δ-NbNi3 (-0.75% isotropic strain within the (001) plane) was studied in PET-MAD-S 1.6 (machine-learned potential), where its total energy per atom referenced to zero strain equals 1.453 meV atom⁻¹ and its direction-averaged in-plane stress σ_ip (positive for tension) equals -2.624 GPa.
A sheet of Sb2SeTe2 (+0.5% biaxial strain in its plane) was studied in DFT-PBE, where its wavenumber of the lowest-lying optical phonon at the Brillouin zone centre (negative if imaginary) equals 45.53 cm⁻¹.
A two-dimensional structure of TiSn3S7Se was studied in r2SCAN+SOC, where its ionization energy equals 6.75 eV.
Within DFT-PBE, Al4ZrC4 (P-3m1, No. 164) is found to have a cell volume per atom of 11.9 Å³ per atom.
ordered SnS0.25Se0.25Te0.5 (Pm, No. 6) was studied in rSCAN (remark: doubtful: it includes the strain energy of another functional's geometry), where its formation energy per atom equals -0.33 eV/atom.
Within PBE+D3(BJ), BiSbTe2 (P3m1) (-3.6% biaxial strain in the (0001) plane) is found to have an ε_⊥ (normal to the (0001) plane) of 4.224 %.
Sn3Pb3Si2 (P3m1, No. 156) (uniaxial [1-100] strain of +2%, laterally clamped) was studied in DFT-PBE, where its nearest-neighbor distance averaged over all atoms equals 2.776 Å, its shortest bond length from Si to its first coordination sphere equals 2.666 Å and its longest Si bond length in the first coordination shell equals 2.817 Å.
NaNbO3 (R3c) (+0.75% uniaxial strain along [0001]) was studied in SevenNet-0 (machine-learned potential), where its cell volume per atom equals 12.6 Å³ per atom. Experimentally, unstrained NaNbO3 (R3c) has a volume of 11.93 Å³/atom (84 K, diffraction).